{"compound": "WBO3", "space_group": "R-3c", "method": "HSE06", "cell volume per atom [Å³ per atom]": 10.0}
{"compound": "SrThAsP", "space_group": "R3m", "method": "r²SCAN+rVV10", "cell volume per atom [Å³ per atom]": 28.4}
{"compound": "NaO2 (sodium hyperoxide)", "space_group": "C2/c", "experiment": "NaO2 (Pnnm): volume = 13.53 Å³/atom (diffraction)", "method": "HSE06+D3", "cell volume per atom [Å³ per atom]": 12.9}
{"compound": "Nb5VGa2", "space_group": "P-4m2", "method": "r²SCAN", "cell volume per atom [Å³ per atom]": 16.8}
{"compound": "RuI3 (ruthenium triiodide)", "space_group": "Pmmn", "method": "r²SCAN+rVV10", "cell volume per atom [Å³ per atom]": 33.1}
{"compound": "TlAgBi2SnS5", "space_group": "R3m", "method": "r²SCAN+rVV10", "cell volume per atom [Å³ per atom]": 24.4}
{"compound": "CsCl-type LiAg", "experiment": "volume = 15.90 Å³/atom (diffraction)", "method": "r²SCAN", "cell volume per atom [Å³ per atom]": 15.5}
{"compound": "LiBO2 (lithium metaborate)", "space_group": "Pna2_1", "experiment": "LiBO2 (P21/c): volume = 9.26 Å³/atom (diffraction)", "method": "r²SCAN", "cell volume per atom [Å³ per atom]": 7.2}